1. ordered Ti0.5Hf0.5O2 [Cmmm]: SevenNet-0 (machine-learned potential) formation energy -3.3 eV atom⁻¹ [experiment: HfTiO4 (orthorhombic alpha-PbO2 type, disordered, Pbcn): formation enthalpy = -2034 kJ/mol (powder, 298 K, oxide-melt solution calorimetry with tabulated oxide enthalpies)]
2. Ga2InScO6 [P-3m1]: RPBE (remark: doubtful: it includes the strain energy of another functional's geometry) formation energy -2.0 eV atom⁻¹
3. Pd3CoSi8 [Pmmm]: PBEsol formation energy -0.4 eV atom⁻¹
4. RuOsAs4 [P2/m]: PBE formation energy -0.3 eV atom⁻¹
5. InGa2As2Sb [Cm]: PW91 (remark: doubtful: it includes the strain energy of another functional's geometry) formation energy -0.3 eV atom⁻¹
6. ordered Hf0.5Ti0.5N [C2/m]: MS2 (remark: doubtful: it includes the strain energy of another functional's geometry) formation energy -1.8 eV atom⁻¹
7. SnCdO2 [P4mm]: r2SCAN+rVV10 formation energy -1.2 eV atom⁻¹
8. MoTiN2 [P4/mmm]: PBE formation energy -0.9 eV atom⁻¹